formula	symmetry	method	bulk modulus [GPa]	experiment
hexagonal KZnBe₃F₉	P-6c2	r²SCAN+rVV10	56	-
orthorhombic IST (In₃SbTe₂)	Immm	r²SCAN+rVV10	54	-
tetragonal Ti₃BiTe	P4/nmm	r2SCAN meta-GGA	36	-
rhombohedral Mn₃Co₄Ge	R-3m	r2SCAN meta-GGA	208	-
tetragonal V₈O	I4/mmm	r2SCAN meta-GGA	216	-
tetragonal Sr₃FeWO₇	I4mm	r²SCAN+U	132	-
orthorhombic Ba₂Au₃Si	Fmmm	r²SCAN+rVV10	58	-
triclinic Ag₄TeSe₂	P1	r2SCAN meta-GGA	40	-
tetragonal TiVN	P4/nmm	r2SCAN meta-GGA	242	-
monoclinic Ni₂GaS₃	Cc	r2SCAN meta-GGA	76	-
MoAlB MAB phase	Cmcm	r2SCAN meta-GGA	225	bulk modulus 232.9 GPa (layered orthorhombic MoAlB, ceramic, 300 K, resonant ultrasound spectroscopy)
tetragonal PaCl₄F	I4/m	r²SCAN+rVV10	16	-